DFT results

Formula & Symmetry & System & Method & Remark & E_vac − E_CBM [eV] & expt. \\
\hline
Ga3PAs2 & Imm2 & (100) slab, 7.9 Å thin film & HSE06@PBE & - & 3.75 & - \\
MgLiBi & F-43m & (110) slab, 9.2 Å thin film & PBEsol & doubtful: the cells may differ in a second way, such as a distortion that only some of them made, so their differences needn't come from the stated change & 3.35 & - \\
Cr2Se2Te & R3m & two-dimensional crystal, 1 ML & LDA & doubtful & 5.33 & - \\
Bi3SbSe3Te3 & Cm & (010) slab, 4.2 Å thin film & PBE & - & 3.20 & - \\
rock-salt SnSe & Fm-3m & (001) surface, 14.9 Å film & HSE06 & - & 3.80 & SnSe (orthorhombic (GeS-type, Pnma)): electron affinity = 4.03 eV ((100) face, photoemission plus optical absorption) \\
sodium yttrium sulfide & R-3m & (11-20) slab, 4.0 Å thin film & BLYP & - & 2.02 & - \\
Al2PBr & - & two-dimensional crystal & rev-vdW-DF2 & - & 4.56 & - \\
Cu2O & Pn-3m & (111) surface, 12.1 Å film & HSEsol & - & 3.87 & Cu2O (cuprite, Pn-3m): electron affinity = 3.2 eV \\
GeSb2STe3 & R3m & two-dimensional crystal, 1 ML & HSE06 & doubtful & 4.53 & - \\
2H-tungsten disulphide & - & two-dimensional crystal, number of layers: 4 & r2SCAN+rVV10 & - & 4.10 & WS2 (R3m): electron affinity = 3.62 eV (film, 1 layer, inverse photoemission with UPS) \\
ordered Ge0.5Si0.5O2 & Pmn21 & (100) slab, 8.3 Å thin film & HSE06@PBE & - & 5.32 & - \\
molybdenum diselenide & - & two-dimensional crystal & HSEsol & - & 3.70 & - \\